Computed values

Within HSE12s, the (100) BaPd2Sb2 surface [#129] (film 4.7 angstroms in thickness) (remark: doubtful: it includes the strain energy of another functional's geometry) is found to have a surface energy σ of 0.6 J/m2.

Within r2SCAN+D3(BJ), a sheet of TaSnS4 [#12] (1-layer) is found to have an electronic density of states near the Fermi level (within about 0.2 eV) of 0.407 states/eV per atom.

Within PET-OMat-S (machine-learned potential), a neutral nitrogen-on-carbon antisite in VW2CN2 [#187] (24-atom supercell, referenced to the pure elements) is found to have a formation enthalpy of 0.0 eV.

Within LDA, a neutral nickel-on-zinc antisite in Ni2ZnAl2 [#127] (30-atom supercell, referenced to the pure elements) (remark: doubtful: it includes the strain energy of another functional's geometry) is found to have a formation enthalpy of 0.1 eV.

zinc-blende ScN was studied in AFQMC, where its incompressibility equals 144 GPa. As measured, ScN (Fm-3m) has a bulk modulus of 221 GPa (powder, synchrotron XRD in a diamond anvil cell to 53.9 GPa).

Within r2SCAN+SOC, the (11-20) LaPd2Ga surface [#166] (film 4.4 angstroms in thickness) is found to have an electronic density of states near the Fermi level (within about 0.2 eV) of 0.389 states/eV per atom.

Within PBEsol, a neutral vacancy on the gold sublattice in NiAuZn6 [#123] (supercell of 32 atoms) is found to have an electronic density of states near the Fermi level (within about 0.4 eV) of 0.296 states/eV per atom.

Within r2SCAN+rVV10, a chlorine substitutional on tellurium (site 2 of 7) in W4STe7 [#8] (1/14 substitution) is found to have a lattice parameter along the a axis of 28.90 Å, a b-axis lattice constant of 3.460 Å, a c-axis lattice parameter of 6.025 Å, an average bond length at the dopant site (3 nearest neighbors) of 2.519 Å and a ΔV/V (per-atom volumes) of -1.055 %.

A niobium substitutional on tungsten (next to 6 Te) in W2Mo2STe7 [#156] (1/6 substitution) was studied in HSE06 (remark: doubtful: it includes the strain energy of another functional's geometry), where its substitutional energy equals -1.1 eV.

A copper substitutional on tellurium in paratellurite (TeO2) (1/16 substitution) was studied in r2SCAN, where its lattice parameter along the a axis equals 4.812 Å, its c-axis lattice parameter equals 7.648 Å, its average bond length at the dopant site (4 nearest neighbors) equals 1.873 Å and its ΔV/V (per-atom volumes) equals -2.059 %.

Within PBEsol, MoNi14Ge [#123] is found to have an electronic density of states near the Fermi level (within about 0.4 eV) of 1.435 states/eV per atom, a spin polarization ratio near the Fermi energy of -25.45 % and a maximum site-projected spin moment of 0.558 Bohr magnetons.

Within LDA, the (010) surface of In4GaTe3Se2 [R3m] (4.2 Å film) (remark: doubtful: it includes the strain energy of another functional's geometry) is found to have a surface energy σ of 0.3 J/m2.